We ran r²SCAN on Al2SrAs2O7 [R-3c] and found that its bulk modulus is 73 GPa. We ran r²SCAN on MnFeAl [P63/mmc] and found that its rigidity modulus is 89 GPa and its elastic modulus is 220 GPa. We ran r2SCAN+rVV10 on Sc4GeTe3 [Cmmm] and found that its mean atomic volume is 24.2 Å^3/atom. When TmPO4 (thulium phosphate) [I4_1/amd] is calculated with r2SCAN+rVV10, the bulk modulus is 171 GPa. In experiments on it, the bulk modulus is 135 GPa (zircon, high-pressure powder XRD). When TiFe2Si [Fm-3m] is calculated with Boltzmann equation in r2SCAN, the fractional contribution of intermode tunnelling to κph at T = 300 K from the phonon Boltzmann equation in r2SCAN is 0.28 %, the ratio of κL in the most conductive direction to that in the least conductive at 300 K (Boltzmann transport, r²SCAN) is 1.00, the worst-direction phonon thermal conductivity kph at 300 K (Boltzmann transport, r2SCAN) is 78.58 W/mK, the average phonon linewidth-to-frequency ratio at 300 K from the Boltzmann transport equation with r2SCAN is 0.14 % and the mean phonon thermal conductivity at 300 K calculated with the r2SCAN functional is 78.6 W/mK. When CuAu-ordered Ga2AsP [P-4m2] is calculated with HSE, the calculated minimum direct band gap is 1.90 eV, the density is 4.71 g/cm³ and the decomposition energy (negative if stable) is 9 meV per atom. In experiments on GaP0.5As0.5 (alloy, F-43m), the smallest direct gap is 2.04 eV (polycrystal, 1e+17 carriers per cm³, 300 K, electroreflectance). When an InLuO3(21-30) slab [P6_3cm] is calculated with r²SCAN, the surface energy is 1.14 J/m². When HgZnS2 [P-4m2] is calculated with HSE06+D3, the formation enthalpy is -0.59 eV atom⁻¹. We ran r²SCAN on Al3FeMn2 [P4/mmm] (no spin) and found that its density is 5.75 g/cm³, its energy of cohesion is 3.56 eV atom⁻¹ and its density of states at the Fermi energy is 1.733 per eV per atom. We ran r²SCAN on a V2In2O7(010) slab [C2/m] and found that its ionization energy is 5.15 eV. When Ti3Sr2O8 [C2/m] is calculated with DD-r2SCANH with spin-orbit coupling, the calculated bandgap energy is 3.86 eV. We ran r²SCAN on MoTaN [P4/nmm] and found that its rigidity modulus is 182.4 GPa and its elastic modulus is 461 GPa. We ran HSE on krieselite (Al2GeO4F2) and found that its calculated minimum direct band gap is 6.48 eV, its calculated band gap including spin-orbit coupling is 6.48 eV, its density is 4.14 g/cm³ and its decomposition energy (negative if stable) is -53 meV per atom. We ran r²SCAN on Zr3SnO8 [P2] (temperature: 300) and found that its largest principal value of the r2SCAN BTE lattice thermal conductivity tensor at 300 K is 9.43 W/mK, its lattice contribution to the thermal conductivity at 300 K (directional average, single isotope per element, r2SCAN + BTE) is 7.89 W/mK, its proportion of heat-carrying phonon scattering due to four-phonon interactions in an r2SCAN BTE calculation at 300 K is 3.0 %, its cutoff MFP giving half of the total lattice thermal conductivity at 300 K by the BTE with the r2SCAN meta-GGA is 27.5 nm, its κph,a (300 K, r2SCAN BTE) is 9.33 W/mK and its r2SCAN lattice thermal conductivity κL in the b direction at 300 K from the phonon Boltzmann equation is 5.88 W/mK. When Tl3SiTe3 [P-1] is calculated with r²SCAN, the rigidity modulus is 6 GPa and the elastic modulus is 17 GPa. We ran r2SCAN+rVV10 on the (100) surface of Ca5Al2Bi6 [Pbam] and found that its surface energy is 0.67 J/m².